Computed values

Experimentally, KCaF3 (Pnma) has a density of 2.67 g/cm³ (single crystal, laser host, lightly Yb-doped). Within DFT-PBEsol, rhombohedral KCaF$_{3}$ in R3c is found to have a density of 2.72 g/cc. Within DFT (r2SCAN), LuAlF6 in I4/m is found to have a density of 4.40 g/cc, a formation energy ΔE$_{cp}$ relative to the most competing phases of 30 meV/atom and a cohesive energy per atom of 5.75 eV per atom. Dy2OS2 in Pnma (temperature: 300, grain: 5) was studied in Boltzmann equation in r2SCAN, where its orientation-averaged phonon thermal conductivity at 300 K from r²SCAN Boltzmann transport calculations equals 4.36 W m-1 K-1, its minimum principal component of κ$_{ph}$(300 K) from the BTE at the r²SCAN level equals 2.31 W m-1 K-1, its lattice thermal conductivity anisotropy ratio κ$_{max}$/κ$_{min}$ at 300 K (BTE, r2SCAN) equals 3.03, its r2SCAN Boltzmann-equation mean phonon linewidth relative to frequency at 300 K equals 1.5 %, its ratio of coherence conductivity κ$_{c}$ to total lattice thermal conductivity κ$_{L}$ at 300 K (BTE with the r2SCAN functional) equals 3 % and its κ$_{l}$,avg at T = 300 K and grain size d = 5 nm from r²SCAN Boltzmann transport calculations equals 1.02 W m-1 K-1. Within r2SCAN+rVV10, monoclinic BeGaF$_{5}$ in C2/c is found to have a static ε$_{r}$ of 4.4. Experiment gives Sr2Pt2Cd (Immm) a volume of 24.86 Å³/atom (293 K, diffraction). Sr2Pt2Cd in Immm was studied in DFT (r2SCAN), where its volume per atom equals 24.9 A^3/atom. monoclinic ordered Sn$_{0.5}$Ge$_{0.5}$I$_{2}$ in P2$_{1}$ (temperature: 300, doping: 20) was studied in DFT (r2SCAN), where its n-type conductivity mass at 300 K and a doping level of 10²⁰ cm⁻³ equals 0.34 m0, its complexity factor N$_{v}$*K* at an electron doping level of 10²⁰ cm⁻³ and T = 300 K equals 18.0, its power factor S²σ at optimal electron doping at 300 K for a relaxation time of 10 fs equals 40.1 μW/(cm K²), its maximum n-type power factor along the best axis at 300 K (τ = 10 fs) equals 118.5 μW/(cm K²), its n-type power factor anisotropy at 300 K (best-axis peak over worst-axis value at the same doping) equals 203.3 and its hole m*$_{cond}$ at p = 10²⁰ cm⁻³ and 300 K equals 0.45 m0. Within hybrid DFT (HSE06), rhombohedral BaPbSn$_{2}$O$_{6}$ in R3 is found to have a total magnetic moment per atom of 0.00 μB/atom. CsNaBe2Cl6 in P1 was studied in r2SCAN+rVV10, where its density equals 2.54 g/cc, its formation energy ΔE$_{cp}$ relative to the most competing phases equals 17 meV/atom and its cohesive energy per atom equals 3.71 eV per atom. Within hybrid DFT (HSE06), monoclinic PbTiOF$_{4}$ in C2 is found to have a theoretical minimum direct band gap of 5.29 eV and a theoretical E$_{g}$^SOC of 5.05 eV. Within DFT-PBEsol, LaReH9 in P-6m2 is found to have a volume per atom of 7.9 A^3/atom. orthorhombic NaGa$_{2}$ in Imma was studied in DFT (r2SCAN), where its volume per atom equals 20.3 A^3/atom. Within r2SCAN+rVV10, Pb2Bi2SiO4(PO4)2 in I212121 is found to have a density of 6.70 g/cc, a formation energy ΔE$_{cp}$ relative to the most competing phases of 43 meV/atom and a cohesive energy per atom of 5.14 eV per atom. Within r2SCAN+D4, BiI2Br in Pnma is found to have a formation enthalpy of -0.58 eV per atom. tetragonal HgZnSiTe$_{4}$ in I$\bar{4}$ was studied in r2SCAN+rVV10, where its formation enthalpy equals -0.24 eV per atom. Measurements on Cd2SnO4 (alloy, Fd-3m) find an electron mass of 0.35 m_e (film, Drude fit of reflectance and transmittance). Sr2PbO4-type Cd$_{2}$SnO$_{4}$ was studied in DFT (r2SCAN), where its m*$_{DOS}$,e equals 0.18 m0, its lightest principal electron mass equals 0.18 m0, its effective electron mass m$_{n}$* in the direction of largest mass equals 0.20 m0, its energy separation to the next conduction band at the CBM equals 3.21 eV, its hole DOS mass equals 7.43 m0 and its hole effective mass in the lightest direction equals 1.75 m0. yuanjiangite (AuSn) was studied in r2SCAN with the coupling to phonons, where its r2SCAN Sommerfeld coefficient equals 2.36 mJ/(mol K²). KNO in C2/m was studied in DFT (r2SCAN), where its volume per atom equals 15.6 A^3/atom. trigonal Y$_{5}$HfCu$_{6}$Si$_{6}$ in P$\bar{3}$1m was studied in DFT (r2SCAN), where its solar absorptance of a flat surface equals 47 %, its plasmonic figure of merit −ε′/ε″ at 633 nm equals 0.61, its R at 633 nm equals 60 %, its polarization contrast in reflectance at 633 nm equals 14 points and its intermediate principal plasma energy normalized to the largest equals 1. B2SO6 in I-42d was studied in r2SCAN+rVV10 (remark: without LO-TO splitting), where its highest Γ-point phonon frequency equals 1281 cm-1. Mg2Pt2Sn in P-3m1 was studied in r2SCAN, for the best-conducting or the mean polarisation (remark: above a zero of ε1 at 3.74 eV that is too damped to count), where its lowest plasmon resonance energy (max-conductivity or avg. polarization) equals 15.71 eV. Within r2SCAN, fully quasi-harmonic, cubic ThSe$_{2}$ in Fm$\bar{3}$m is found to have an α$_{V}$/3 at 300 K (r2SCAN, full QHA) of 10.9 ppm/K. Within DFT-PBEsol, tetragonal ZrTi$_{2}$Hg in P4$_{2}$/mmc (wavelength: 633, thickness: 10) is found to have a spectrally averaged (400–700 nm) volume-normalised absorption of a small nanosphere in water of 18.1 μm² per μm³, a spectrally averaged (700–1350 nm) volume-normalised absorption of a small nanosphere in water of 3.4 μm² per μm³ and an avg. imaginary dielectric constant from band-to-band transitions (800–2500 nm) of 66.5. Li3Be2I7 in C2/m was studied in r2SCAN+rVV10, where its density equals 4.18 g/cc, its formation energy ΔE$_{cp}$ relative to the most competing phases equals 42 meV/atom and its cohesive energy per atom equals 2.87 eV per atom. Within r2SCAN+rVV10, trigonal PbBi$_{2}$Po$_{2}$ in P$\bar{3}$m1 (remark: only rough, in a semimetal) is found to have an intermediate principal plasma energy normalized to the largest of 1.